orthorhombic Au2ZnSiS4 in #31
functional: DFT (r2SCAN)
E_form: -0.45 eV atom⁻¹

tetragonal Au2Ag2Al in #139
functional: LDA+SOC
D(E) averaged from about 0.2 eV below to about 0.2 eV above EF: 0.272 states/eV per atom

ZrGe2 in Fddd
functional: DFT-LDA
mean atomic volume: 17.3 Å^3/atom
measured: ZrGe2 (Cmcm): volume 17.78 Å³/atom (diffraction)

cubic ZrRhP in #216
functional: TPSSh
calculated direct gap Eg,dir: 2.207 eV

tetragonal Ca3MgCu2 in #123
functional: BEEF-vdW
minimum optical phonon frequency ω_min at the Γ point (imaginary modes negative): 60.58 1/cm

Ga5N2AsSb2 in Cm
functional: HISS
mean atomic volume: 19.0 Å^3/atom

monoclinic CsBe2Cl5 in #5
functional: PET-OMat-S (machine-learned potential)
G_VRH: 7.39 GPa
E_VRH: 17.99 GPa
isotropic Poisson ratio (VRH): 0.216
isotropic aggregate VP: 2.874 km/s
shear sound speed (polycrystalline): 1.729 km/s
elastic-constant Debye temperature TD: 188.5 K

tetragonal TiAu2Sn in #123
functional: r2SCAN-L
calculated band gap: 0.00 eV

rhombohedral Zr2GaC in #166
functional: hybrid DFT (HSE06)
remark: doubtful: it includes the strain energy of another functional's geometry
E_form: -0.86 eV atom⁻¹

zinc-blende SiGe, +2.25% uniaxial deformation along [110]
functional: DFT-LDA
calculated band gap: 0.27 eV
measured: Si0.5Ge0.5 (alloy, amorphous): optical gap 1.45 eV (film, hydrogenated a-Si,Ge:H, about 50 at.% Ge, glow discharge, Tauc plot)

monoclinic YVCu2Te4 in #10
functional: DFT (PBEsol)
E_form: -0.45 eV atom⁻¹

tetragonal GaAsS4 in #82, pressurized to 1.5 GPa
functional: HSE06+BSE
ground-state direct-exciton binding energy: 0.515 eV
RI at 589 nm (incl. excitons): 2.688